DFT results

Calculations on Mn3Pt8Ni12Si6 (space group Fm-3m) with DFT (PBE) yield a lattice constant a of 11.60 Å.
Calculations on Re2Se3Te (space group P3m1) with DFT (r2SCAN) yield a density of states within about 0.2 eV of the Fermi level of 0.631 states/eV per atom, a spin polarisation near the Fermi level of 32.86 % and a largest spin moment on one atom of 0.895 μB.
Calculations on CuCo5S8 (space group F-43m) (+1% biaxial strain in the (111) plane) with DFT (PBEsol) yield a lattice constant a of 9.261 Å, a density of 5.141 g/cm³, a mean distance to the nearest neighbour of 2.175 Å, a shortest distance from Cu to its first shell of neighbours of 2.203 Å, a longest distance from Cu to its first shell of neighbours of 2.209 Å and a strain normal to the (111) plane of -1.097 %.
Calculations on orthorhombic FeSe (space group Cmme) with rVV10 yield a longest distance from Fe to its first shell of neighbours of 2.645 Å.
Calculations on CrMoN2 (space group P-3m1) (on the lattice of WMoN2) with LDA (VWN) yield a density of states within about 0.2 eV of the Fermi level of 0.823 states/eV per atom, a mean Fermi velocity of 3.874 10⁵ m/s and a largest spin moment on one atom of 0.000 μB.
With DFT (PBE), we obtain for Fe6BP (space group C2) a largest spin moment on one atom of 2.270 μB.
Calculations on Mn6Pt5Co (space group Pmmm) with DFT (PBEsol) yield a magnetic moment of 2.20 μB/atom.
Calculations on NaAgH2O2 (space group Pma2) with DFT (PBEsol) yield a lowest optical phonon at the zone centre (negative if imaginary) of 23.47 cm⁻¹, a mean electronic relative permittivity of 4.009 and a long-wavelength refractive index (mean over directions) of 2.002.
Calculations on CsLaTi2S6 (space group P-6m2) with PW91 yield a density of states within about 0.2 eV of the Fermi level of 0.256 states/eV per atom.
Calculations on Pt3Pd5Ge8 (space group Pm) (-0.5% biaxial strain in the (100) plane) with MACE-MPA-0 (machine-learned potential) yield a volume of 16.5 Å³/atom.
With SevenNet-0 (machine-learned potential), we obtain for 15R-ZnS (+1% uniaxial strain along [1-100]) an energy relative to the unstrained cell of 0.540 meV/atom and a uniaxial stress, positive in tension of 0.857 GPa.
With DFT (PBE), we obtain for PtPd2Ni3Si3 (space group Pm) (-1% biaxial strain in the (001) plane) a calculated band gap of 0.00 eV.
With PBE+D3(BJ), we obtain for VMoSe3Te (space group P3m1) (on the lattice of WMoSe3Te) a density of states within about 0.4 eV of the Fermi level of 0.338 states/eV per atom, a spin polarisation near the Fermi level of -24.81 % and a largest spin moment on one atom of 0.886 μB.
Calculations on Cs5Cd2As3 (space group I4/mmm) with DFT (LDA) yield a volume of 32.9 Å³/atom.
Calculations on ZrNbMn (space group Imma) with DFT (PBEsol) yield a density of states within about 0.2 eV of the Fermi level of 0.870 states/eV per atom, a spin polarisation near the Fermi level of 6.89 % and a largest spin moment on one atom of 0.249 μB.
Calculations on wurtzite MgTe with DFT (PBE) yield a calculated smallest direct gap of 2.371 eV. Measurements on MgTe (P63mc) find a band gap of 3.49 eV (β, wurtzite, direct).
With DFT (r2SCAN), we obtain for PdPtTe2 (space group P-3m1) a density of states within about 0.2 eV of the Fermi level of 0.489 states/eV per atom.
With MACE-MPA-0 (machine-learned potential), we obtain for MgCdZnO3 (space group Cm) (at 4 GPa) a volume of 13.2 Å³/atom.
With PET-OMat-S+D3(BJ) (machine-learned potential), we obtain for SnSSe (space group Cm) (-2% biaxial strain in the (001) plane) a volume of 23.7 Å³/atom.
Calculations on Au4InSb (space group F-43m) (at 6 GPa) with SCAN yield a volume of 19.2 Å³/atom.
With DFT (PBEsol), we obtain for Na3As-type Li3P a volume of 14.6 Å³/atom. In experiments on it, the volume is 14.63 Å³/atom (167 K, diffraction).
With DFT (PBE), we obtain for Sr3ZrTi2O9 (space group P4/mmm) (+3% biaxial strain in the (001) plane) (remark: doubtful) an energy relative to the unstrained cell of 22.70 meV/atom.
Calculations on TiAsCl (space group P3m1) with PBE+D3(BJ) yield a bulk modulus of 35 GPa.
Calculations on InScN2 (space group R3m) with PET-OMat-S (machine-learned potential) yield a formation energy of -0.81 eV/atom.